First-principles data

LaCO3F (P-62m), +1.2% shear strain between [0001] and [11-20]
functional: HSE06+BSE
remark: doubtful
binding energy of the lowest direct exciton: 1.602 eV
energy of the lowest bright exciton: 5.548 eV
refractive index at 589 nm with excitons: 1.783

Ge4SnTe5 (R-3m)
functional: PBEsol
remark: without LO-TO splitting
highest zone-center phonon: 160 cm⁻¹

Ag3AuSe2 (R-3c)
functional: GW (G0W0 from HSE06)
calculated smallest direct gap: 1.445 eV
lab value: Ag3AuSe2 (I4132): band gap 0.9 eV (powder, diffuse reflectance)

CuV2O6 (P-1)
functional: HSE06
lattice constant a: 3.597 Å
lattice constant b: 5.068 Å
lattice constant c: 6.794 Å
density: 3.668 g/cm³
mean distance to the nearest neighbour: 1.718 Å
shortest distance from V to its first shell of neighbours: 1.629 Å
lab value: a = 9.168, b = 3.543, c = 6.478 Å (triclinic, crystal structure determination, on the paper's own axes)

CuSiO3 (Pmma), biaxially strained by +1% in the (001) plane, cell otherwise fixed
functional: r2SCAN+D3(BJ)
remark: not the ground state; without LO-TO splitting
highest zone-center phonon: 1090 cm⁻¹

LiZrPdGa (F-43m)
functional: SOGGA
remark: doubtful
static dielectric constant: 26.6

Zr2Hf3Ir (R-3m)
functional: SevenNet-l3i5 (machine-learned potential)
volume: 21.5 Å³ per atom

CaRh3SiGe (P-6m2)
functional: WC
remark: doubtful
density of states within about 0.2 eV of the Fermi level: 0.301 states/eV per atom

Sr2Pb4Te5S (C2/m)
functional: mBEEF
remark: doubtful
electron effective mass: 0.18 electron masses

KRuF6 (P312)
functional: r²SCAN
remark: doubtful
hole mass (harmonic mean over directions): 7.680 m_e

CuAgBi2O4 (C2/m)
functional: HSE06
remark: doubtful: two programs disagree under PBEsol
mean distance from Cu to its 2 nearest neighbours: 1.822 Å

InGa2B2As5 (R3m)
functional: r²SCAN
remark: without LO-TO splitting
highest zone-center phonon: 626 cm⁻¹

Ti5AlC2 (P-6m2), on the lattice of Zr5AlC2
functional: OFR2
density of states within about 0.2 eV of the Fermi level: 0.850 states/eV per atom

CdAl2O4 (P-42m)
functional: r²SCAN
remark: doubtful: two programs disagree under PBEsol; without LO-TO splitting
highest zone-center phonon: 734 cm⁻¹

Sc2AlN3 (Immm)
functional: r²SCAN
calculated band gap: 0.88 eV

PtCuAl2 (P-6m2)
functional: PBEsol
volume: 14.2 Å³ per atom

RhPdAs (P4/nmm)
functional: PET-MAD-S 1.6 (machine-learned potential)
remark: without LO-TO splitting
highest zone-center phonon: 293 cm⁻¹

NbRu4Al3 (Pmmm)
functional: HSE06
remark: doubtful: the k-mesh, or the interpolation on it, may be too coarse
density of states within about 0.2 eV of the Fermi level: 0.304 states/eV per atom

Ge2N2O (Cmc2_1)
functional: r²SCAN
shear modulus (Hill average): 65.18 GPa
Young's modulus (Hill average): 155.9 GPa
Poisson's ratio (Hill average): 0.196
longitudinal speed of sound in a polycrystal: 6.163 km/s
transverse speed of sound in a polycrystal: 3.790 km/s

Ga5N4Sb (Imm2)
functional: optB88-vdW
density of states within about 0.2 eV of the Fermi level: 0.108 states/eV per atom

CsRbLi2Hg2Se4 (Cmm2), lattice parameters set to CsRbLi2Hg2Te4 values
functional: PBEsol
mean electronic relative permittivity: 4.439
long-wavelength refractive index (mean over directions): 2.107

Ti2Li (I4/mmm)
functional: r2SCAN+SOC
volume: 18.5 Å³ per atom

Ca2Zn2O2SeTe (P3m1)
functional: r²SCAN
electron effective mass: 0.23 electron masses

InGaAsSb (R3m)
functional: PBEsol
formation energy: -0.08 eV per atom